Computed values

PET-MAD-S 1.6 (machine-learned potential) run on Hf5C4O (R-3m), -3% uniaxial strain along [11-20] finished: volume = 12 Å³/atom
r2SCAN run on AgAl2S4 (P-42m) finished: volume = 22 Å³/atom
HSE06 run on ordered In0.5Al0.5Te (Cm, No. 8), ε_[100] = -1.5%, uniaxial finished: volume = 32 Å³/atom
PET-OMAD-S+D3(BJ) (machine-learned potential) run on C10H14O4Pt (P-1) finished: volume = 9 Å³/atom [lab value: volume 9.54 Å³/atom (200 K, diffraction)]
PBEsol run on B5Bi2PSb2 (Imm2, No. 44) finished: volume = 17 Å³/atom
vdW-DF3-opt2 run on Bi2Sb2Se3 (R-3m, No. 166) finished: volume = 29 Å³/atom
HSE06 run on CGeSi (Ima2, No. 46), at a pressure of 1.5 GPa finished: volume = 13 Å³/atom
r2SCAN+rVV10 run on S3Se3SnTi2 (P3m1, No. 156), ε_[1-100] = -0.5%, uniaxial finished: volume = 22 Å³/atom